Simulation summary

r²SCAN gives orthorhombic Ba2 In4 Ir1 Pt1 (Amm2) a density of states at the Fermi level with spin-orbit coupling of 0.41 per eV per atom. r²SCAN+U predicts that trigonal Cl6 Hg1 Pu1 Rb1 (P3̄1c) has a formation enthalpy of -1.83 eV atom⁻¹. r²SCAN gives rhombohedral Ag1 Al2 Zn2 (R3̄m) a Drude plasma frequency of 7.67 eV, a root mean square (RMS) electron velocity on the Fermi surface of 12.4 ×10⁵ m/s, a product of resistivity and mean free path of 10.9 ×10⁻¹⁶ Ω m², a minimum plasma frequency of 7.47 eV, a plasma frequency along the direction where it is highest of 8.06 eV and a figure of merit ρλ along the optimal transport axis of 9.68 ×10⁻¹⁶ Ω m². r²SCAN+rVV10 gives Rb5BiO4F2 (Amm2) a mean Bader basin volume V_Bader of Rb of 26.5 Å^3, a mean Bader basin volume V_Bader of Bi of 18.9 Å^3, a mean Bader basin volume V_Bader of O of 19.8 Å^3 and a mean Bader basin volume V_Bader of F of 18.6 Å^3. Experimentally, Ga2 Se1 Te2 (defect zincblende, vacancies without long-range order, F-43m) has a band gap of 1.27 eV (optical transmission and reflectance). GW (G0W0 from r²SCAN) gives monoclinic Ga2 Se1 Te2 (Cc) a calculated bandgap of 2.24 eV. r²SCAN gives monoclinic Mg4 S6 Sn1 (Cc) a formation energy relative to the convex hull of 109 meV atom⁻¹, a cohesive energy (E_coh) of 3.77 eV atom⁻¹, a theoretical density of 2.66 g/cc and a formation enthalpy with spin-orbit coupling of -1.244 eV atom⁻¹. r²SCAN+rVV10 gives triclinic I4 Li1 O12 Sc1 (P1̄) a size of the Sc NMR quadrupolar coupling C_Q of 10.7 MHz and a highest-frequency Sc NQR line of 2.05 MHz. When Sn2S3 (Pnma) is measured, the band gap is 1.14 eV (powder, optical measurement). GW (G0W0 from r²SCAN) gives ottemannite Sn₂S₃ a calculated E_g (direct) of 1.56 eV, a Z(VBM) of 0.76, a quasiparticle renormalization factor Z at the CBM of 0.78, a calculated band gap with SOC of 1.45 eV and a calculated smallest same-k valence-to-conduction gap with SOC of 1.56 eV.